Q: What does Stillinger-Weber (force field) give for ordered ZnS0.8Se0.2 (R3m) (at 3 GPa)?
A: The volume is 19.8 Å³ per atom.

Q: What does PBEsol give for VSi2C2Sn (P3m1)?
A: The volume is 14.6 Å³ per atom.

Q: What does PBEsol give for the Ta-Nb-Ru compound Ta5Nb2Ru7 (P4/mmm) (+1.5% biaxial strain in the (001) plane)?
A: The volume is 15.8 Å³ per atom.

Task: estimate the PET-OMat-S (machine-learned potential) result for Pd2Ni2GeSi3 (Pm).
Answer: volume 14.0 Å³ per atom

Task: estimate the MACE-MPA-0 (machine-learned potential) result for the Fe-Co-Ni compound Fe2Co3Ni3 (Fmmm).
Answer: volume 11.2 Å³ per atom

Q: What does PET-OMat-S+D3(BJ) (machine-learned potential) give for Na2HCl (R-3m) (-0.5% biaxial strain in the (10-10) plane)?
A: The volume is 17.7 Å³ per atom.

Q: What does PBEsol give for Nb5C2N3 (R-3m)?
A: The volume is 10.7 Å³ per atom.

Task: estimate the PET-OMat-S (machine-learned potential) result for KCoO2 (potassium cobalt oxide) (I-4) (+0.75% biaxial strain in the (001) plane).
Answer: volume 15.7 Å³ per atom
When unstrained KCoO2 (P4/nmm) is measured, the volume is 14.36 Å³/atom (diffraction).

Q: What does PBE give for LaFe3Si2 (lanthanum iron silicide) (P6/mmm) (remark: not the ground state)?
A: The volume is 14.9 Å³ per atom.

Task: estimate the rigid-ion Morse (force field) result for CaAl2ZrO6 (calcium aluminum zirconium oxide) (R32).
Answer: volume 9.9 Å³ per atom

Task: estimate the MACE-MPA-0 (machine-learned potential) result for the La-Pb compound LaPb3 (Pm-3m).
Answer: volume 30.5 Å³ per atom
Measurements on it find a volume of 30.16 Å³/atom (diffraction).

Task: estimate the PBEsol result for In2Al3P3As2 (R3m) (+2.4% biaxial strain in the (0001) plane).
Answer: volume 24.2 Å³ per atom

Q: What does PBEsol give for C15 MgZn2 (-2% biaxial strain in the (001) plane)?
A: The volume is 15.5 Å³ per atom.
As measured, unstrained MgZn2 (P63/mmc) has a volume of 16.23 Å³/atom (diffraction).

Q: What does PBE give for ZrSiC2 (Cm)?
A: The volume is 12.3 Å³ per atom.

Q: What does LDA give for ordered MoSe1.5Te0.5 (P3m1) (+1.5% biaxial strain in the (0001) plane)?
A: The volume is 20.9 Å³ per atom.

Task: estimate the PBEsol result for Fe4CoPt2Ni (Cm) (-1.5% biaxial strain in the (001) plane).
Answer: volume 12.0 Å³ per atom

Q: What does WC give for ordered Na0.5Li0.5S (P63/mmc) (+1.5% biaxial strain in the (0001) plane)?
A: The volume is 19.9 Å³ per atom.

Task: estimate the PET-OMat-S (machine-learned potential) result for Al5BN3P3 (Cm) (at 3 GPa).
Answer: volume 13.8 Å³ per atom

Q: What does MACE-MPA-0+D3(BJ) (machine-learned potential) give for HfZr3O8 (R-3m) (at 7.5 GPa)?
A: The volume is 10.8 Å³ per atom.

Q: What does r2SCAN+D3(BJ) give for wurtzite GaN?
A: The volume is 11.3 Å³ per atom.
When it is measured, the volume is 11.52 Å³/atom (diffraction).

Q: What does PBEsol give for thortveitite-type In2Si2O7 (+1% biaxial strain in the (001) plane)?
A: The volume is 12.2 Å³ per atom.
When unstrained In2Si2O7 (C2/m) is measured, the volume is 11.89 Å³/atom (300 K, diffraction).

Q: What does LDA give for monteponite (CdO)?
A: The volume is 12.6 Å³ per atom.
Experimentally, it has a volume of 12.95 Å³/atom (diffraction).

Task: estimate the EAM (force field) result for D022 TaAl3 (-2% uniaxial strain along [001]).
Answer: volume 16.7 Å³ per atom
Experiment gives unstrained TaAl3 (I4/mmm) a volume of 15.75 Å³/atom (293 K, diffraction).

Task: estimate the SevenNet-0 (machine-learned potential) result for PbTeO3 (P21/m).
Answer: volume 18.1 Å³ per atom
Measurements on PbTeO3 (C2/c) find a volume of 17.46 Å³/atom (295 K, diffraction).

Q: What does CHGNet 0.3.0 (machine-learned potential) give for fergusonite LuTaO4 (C2/c) (-1% biaxial strain in the (010) plane)?
A: The volume is 11.9 Å³ per atom.
Experimentally, unstrained LuTaO4 (P2/c) has a volume of 11.92 Å³/atom (diffraction).

Q: What does LDA give for NaCl-type CuI?
A: The volume is 21.7 Å³ per atom.
Experimentally, CuI (F-43m) has a volume of 27.74 Å³/atom (diffraction).

Q: What does PET-OMAD-S (machine-learned potential) give for PbSn4S5 (lead tin sulfide) (I4/mmm) (-1.5% biaxial strain in the (001) plane)?
A: The volume is 23.4 Å³ per atom.

Task: estimate the PBEsol result for CdZnTi2O6 (cadmium zinc titanium oxide) (R3).
Answer: volume 10.9 Å³ per atom

Q: What does r2SCAN+D3(BJ)-ATM give for Mg2Cd2CaZnS6 (Cm)?
A: The volume is 24.0 Å³ per atom.

Task: estimate the PBEsol result for ZrSiO4 (P63mc) (+1% biaxial strain in the (0001) plane).
Answer: volume 23.4 Å³ per atom
Experimentally, unstrained ZrSiO4 (I41/amd) has a volume of 10.97 Å³/atom (diffraction).

Task: estimate the PBE+D3(BJ) result for GaAlAsSb (P3m1) (+1% biaxial strain in the (0001) plane).
Answer: volume 26.1 Å³ per atom

Q: What does PBE give for hcp Ag (P63/mmc) (-0.75% biaxial strain in the (0001) plane)?
A: The volume is 17.7 Å³ per atom.
Experimentally, unstrained Ag (P63/mmc) has a volume of 17.81 Å³/atom (diffraction).